How well do first-principles methods describe defect chalcopyrite CdAl2Te4?

Lattice constant c. Calculations give 11.78 Å with DFT (PBEsol), 11.95 Å with DFT (PBE), 11.73 Å with DFT-LDA and 11.87 Å with r2SCAN meta-GGA. Experiment gives 12.21 Å (powder).

Density. Calculations give 4.859 g/cm³ with r2SCAN meta-GGA, 4.76 g/cm³ with DFT (PBE), 5.05 g/cm³ with HSEsol, 5.23 g/cm³ with HSE06+D3, 4.97 g/cm³ with r2SCAN+rVV10, 4.86 g/cm³ with HSE06 hybrid DFT, 5.07 g/cm³ with DFT (PBEsol) and 5.206 g/cm³ with DFT-LDA. Experiment gives 5.1 g/cm³ (defect chalcopyrite, structure uncertain).

Lattice constant a. Calculations give 6.125 Å with DFT (PBEsol), 6.284 Å with DFT (PBE), 6.067 Å with DFT-LDA and 6.244 Å with r2SCAN meta-GGA. Measurements give 6.011 Å (powder) and 6.01 Å.